DFT results

* LiAuIn4 [P4/nbm]: r²SCAN density 8.50 g/cm³, energy above competing phases 41 meV/atom, cohesive energy 2.68 eV/atom, states at Fermi level 0.40 per eV per atom
* hexagonal Li₅O₂F₃ [P6̄m2]: r²SCAN computed least direct gap 3.63 eV
* trigonal CdCuTeI [P3m1]: HSE formation energy -0.5 eV per atom
* Zr2AsN [P63/mmc]: r²SCAN magnetic moment 0.0 μB per atom
* tetragonal Sn₂Ca₂SrBa [P4mm]: r2SCAN+rVV10 hole mass in the heaviest direction 3.65 mₑ, holes' distance to the next band at their edge 0.00 eV, electrons' least distance to the next band, among the states near their edge 0.48 eV, holes' least distance to the next band, among the states near their edge 0.00 eV, mean mass of the heavier carrier 0.86 mₑ, contrast between the electrons' and the holes' directions 12.4
* rhombohedral GaBr₃Cl₆ [R3̄]: r2SCAN+rVV10 volume 27 Å³ per atom
* tetragonal CdMgSr₆ [P4/mmm]: PBEsol with the coupling to phonons Sommerfeld coefficient γ 17.29 mJ/(mol K²)
* tetragonal FeKSe₂ [I4̄m2]: r²SCAN electron effective mass 2.08 electron masses
* orthorhombic GeBrCl [Pmm2]: optB86b-vdW volume 28 Å³ per atom
* Na2PdP2S6 [C2/m]: r2SCAN+rVV10 formation energy -0.7 eV per atom
* orthorhombic AlMgSbTe [Pmn2₁]: r2SCAN, static, by perturbation theory powder-averaged static d 27.67 pm/V, largest static d for like polarisations 41.03 pm/V
* trigonal GaBaSiH [P3m1]: r2SCAN+rVV10 volume 20 Å³ per atom; vs experiment: volume = 21.11 Å³/atom (diffraction)
* rhombohedral TlSbPo₂ [R3̄m]: r2SCAN+rVV10 volume 35 Å³ per atom
* tetragonal Al₂ZnLi [P4/mmm]: PBEsol with the coupling to phonons Sommerfeld coefficient γ 3.80 mJ/(mol K²)
* trigonal ZnBaSbH [P3m1]: HSE computed least direct gap 1.99 eV
* monoclinic Cr₃BiSe₆ [C2/m]: r2SCAN+rVV10 volume 24 Å³ per atom
* tetragonal AcLiSb₂ [P4/nmm]: r2SCAN+rVV10 density 6.97 g/cm³, energy above competing phases -42 meV/atom, cohesive energy 3.81 eV/atom, states at Fermi level 0.19 per eV per atom
* cubic double perovskite TaScBa₂O₆: G0W0 from r2SCAN least direct gap by G0W0 from r2SCAN 5.21 eV, excess of the least direct gap over the band gap by G0W0 from r2SCAN 0.00 eV; vs experiment: band gap = 4.66 eV (powder, diffuse reflectance)
* SrPtAs [P63/mmc]: r²SCAN least plasma energy over polarisations 1.41 eV, share of sunlight that a flat surface absorbs 49 %, plasmonic quality −ε1/ε2 at 633 nm 0.98, reflectance at 633 nm 61 %, transmittance of daylight through a film 10 nm thick 61 %
* rhombohedral Zn₂YSbO₆ [R3]: HSE computed least direct gap 4.23 eV, density 6.15 g/cm³
* Na4LiSc3F14 [C2/m]: r²SCAN formation energy -3.7 eV per atom
* triclinic Sb₃AsO₂S₄ [P1̄]: r²SCAN electronic permittivity by r2SCAN 7.15
* orthorhombic BeIBr [Cmmm]: rev-vdW-DF2 formation energy -0.8 eV per atom
* CaPt3Si2 [P6/mmm]: r²SCAN density 11.10 g/cm³, cohesive energy 5.65 eV/atom, states at Fermi level 0.52 per eV per atom
* trigonal copper(I) chloride (CuCl) [P3₁21]: r²SCAN density 3.87 g/cm³, energy above competing phases 115 meV/atom, cohesive energy 3.09 eV/atom; vs experiment: CuCl (F-43m): cohesive energy = 596 kJ/mol (heats of formation); CuCl (phase not stated): density = 4.14 g/cm³ (cubic crystals)
* Sc2RuZn3 [R-3m]: PBEsol with the coupling to phonons Sommerfeld coefficient γ 11.21 mJ/(mol K²)
* tetragonal thallium indium diselenide: HSE computed least direct gap 1.21 eV; vs experiment: smallest direct gap = 1.36 eV (TlSe type, single crystal, forbidden direct transition, extrapolated to zero pressure, optical absorption)
* cubic BeLiSb [F4̄3m]: r²SCAN hole mass in the heaviest direction 0.24 mₑ, holes' distance to the next band at their edge 0.00 eV, electrons' least distance to the next band, among the states near their edge 0.21 eV, holes' least distance to the next band, among the states near their edge 0.00 eV
* Na5TaSi2O9 [P4mm]: r²SCAN volume 13 Å³ per atom
* trigonal ThNa₂Sb₂ [P3̄m1]: r2SCAN+rVV10 volume 31 Å³ per atom
* orthorhombic HgNa₂F₄ [Pnma]: r²SCAN formation energy -2.4 eV per atom
* RhBe4Ge [F-43m]: GGA-PBE volume 10 Å³ per atom